benitoite-type barium zirconium trisilicate (-1.5% biaxial strain in the (0001) plane) was studied in HSE, where its calculated minimum direct band gap equals 6.632 eV.

Within PBE+D3(BJ), MoSSe in P3̄m1 (P-3m1 order with 10% unlike pairs) is found to have a calculated band gap of 0.6 eV. In experiments on MoSSe (P3m1), the band gap is 1.96 eV (film, 1 layer, 13 K, scanning tunnelling spectroscopy).

AlGa₂InO₆ in R3 was studied in HSE06@PBE, where its calculated minimum direct band gap equals 4.147 eV.

Al₂N₄ScY in P2/m was studied in mBJ, where its directionally averaged hole effective mass (harmonic mean) equals 0.562 m0.

ordered InSe₀.₅S₀.₅ in Pmn2₁ was studied in r²SCAN, where its CBM effective mass equals 0.36 m0.

Within DFT-LDA, Pd₂Pt in P3̄m1 is found to have a density of states within about 0.2 eV of the Fermi energy of 1.941 states/eV per atom and a mean carrier speed at the Fermi energy of 3.117 10⁵ m/s.

CdMnTe2 in Cm (+1.5% biaxial strain in the (001) plane, other dimensions held) was studied in GGA-PBE, where its largest local spin magnetic moment μ_spin equals 4.689 Bohr magnetons, its E(ε) − E(0) equals 4.176 meV atom⁻¹ and its mean in-plane normal stress in the tension-positive convention equals 1.266 GPa.

CCd₂Li₄S₂ in P4/mmm (at 1.5 GPa) was studied in GGA-PBE, where its average volume per atom equals 15 A^3/atom.